tetragonal Yb2AlSi2 (space group P4/mbm) by r2SCAN → volume 19.9 Å³/atom [measured: volume 19.34 Å³/atom (diffraction)]
tetragonal Mn2Pd7Sn3 (100) (space group I4/mmm) by r2SCAN → surface energy 1.16 J/m2
monoclinic Bi24TiSb7Te48 (space group Cm) by HSE06 → theoretical band gap 1.01 eV
triclinic MgCd3Zn8Te12 (space group P1) by HSEsol → formation energy -0.60 eV/atom
trigonal TaGeSi (11-21) (space group P3212) by r2SCAN → work function 4.39 eV
monoclinic GaSi31O64 (space group C2) by r2SCAN → density 2.35 g/cm³, energy above competing phases 32 meV/atom, cohesive energy 6.38 eV/atom
tetragonal Y2Ti2O5S2 (100) (space group I4/mmm) by HSE06, as a correction to r²SCAN → ionisation energy by HSE06 5.57 eV, electron affinity by HSE06 3.59 eV
orthorhombic MgB7 (space group Imma), Ag-for-Mg substitution by the study of a defect (r²SCAN, against HSE06's band edges) → defect's formation energy in mid-gap, under the growth that favours it 1.38 eV